Ti3Ni4 (R-3): calculated and measured properties

Lattice constant a: calculated: r2SCAN meta-GGA 11.16 Å; GGA-PBE 11.26 Å | expt.: 11.24 Å (hexagonal cell); 11.177 Å (293 K, diffraction)
Lattice constant c: calculated: GGA-PBE 5.049 Å; r2SCAN meta-GGA 5.01 Å | expt.: 5.077 Å (hexagonal cell)
Volume: calculated: MACE-MPA-0 (machine-learned potential) 13.25 Å³/atom; GGA-PBE 13.19 Å³/atom; r2SCAN meta-GGA 12.85 Å³/atom; EAM (force field) 13.73 Å³/atom; PET-OMat-S (machine-learned potential) 13.1 Å³/atom; GGA-PBEsol 12.64 Å³/atom; MEAM (force field) 12.73 Å³/atom; PET-OMAD-S (machine-learned potential) 12.66 Å³/atom | expt.: 13.23 Å³/atom (diffraction); 13.03 Å³/atom (293 K, diffraction)